* rhombohedral TiF3 (R-3c): HSEsol theoretical least direct gap 2.27 eV
* double perovskite Sr2AlNbO6: DFT-r2SCAN cohesive energy 6.36 eV per atom
* AgI (F-43m), on the r2SCAN+D4 structure: DFT-r2SCAN electronic permittivity 4.68 [lab value: electronic permittivity = 4.9 (zincblende)]
* Rh2FeSn (I4/mmm, no. 139): revPBE+D3 lattice constant a 4.085 Å, lattice constant c 6.997 Å [lab value: a = 4.15, c = 6.91 Å]
* LuCoC2 (Amm2, no. 38): r²SCAN0 spin moment of Co 1.03 μB
* β-SrCN2 (R-3m): r²SCANh formation energy -0.98 eV per atom [lab value: SrCN2 (phase not stated): formation enthalpy = -72.5 kcal/mol (298 K)]
* monoclinic Cu6Sn5: r²SCAN+D3 formation energy 0.01 eV per atom [lab value: formation enthalpy = -0.07293 eV/atom (η', 298 K)]
* Ca3Al2Si3O12 (Ia-3d, no. 230): r²SCANh electronic permittivity 2.98